Calculated properties

PBEsol run on CoF₆Rb₂ [Fm-3m], [001] axis strained uniaxially by -3.6% (remark: doubtful) finished: average volume per atom = 16.4 Å3/atom [measured: unstrained CoF6Rb2 (Fm-3m): volume 16.82 Å³/atom (diffraction)]
TM run on O₆Pb₂RuTa [P4/mmm], under 15 GPa pressure finished: average volume per atom = 12.2 Å3/atom
r2SCAN run on In6WO12 [R-3], +1.2% uniaxial strain along [0001] finished: average volume per atom = 12.4 Å3/atom [measured: unstrained In6WO12 (R-3): volume 12.19 Å³/atom (diffraction)]
r2SCAN run on Ta6Pt7 [R-3m] finished: stiffness matrix element C33 = 466.3 GPa, stiffness matrix element C44 = 31.35 GPa, VRH Poisson's ratio = 0.363, polycrystalline longitudinal sound velocity = 4.414 km s⁻¹, transverse elastic wave velocity in the polycrystal = 2.046 km s⁻¹, Θ_D (elastic) = 269.2 K
r2SCAN run on TaO₂ (tantalum(IV) oxide) [I4₁/amd] finished: calculated bandgap energy = 0.00 eV [measured: TaO2 (P42/mnm): band gap 0.3 eV (film, spectroscopic ellipsometry)]
SevenNet-0 (machine-learned potential) run on Ge₂Si₃Sn [I-4m2] finished: stiffness matrix element C44 = 20.68 GPa, VRH Poisson's ratio = 0.337, Vickers hardness (empirical model) = 3.406 GPa, polycrystalline longitudinal sound velocity = 4.733 km s⁻¹, transverse elastic wave velocity in the polycrystal = 2.346 km s⁻¹, Θ_D (elastic) = 273.6 K
mTASK run on NOSb [Cc] finished: direction-averaged hole mass m_h (harmonic mean) = 3.103 mₑ
HSE06 run on Ca₂O₈SnTi₂ [C2/m] finished: calculated bandgap energy = 4.75 eV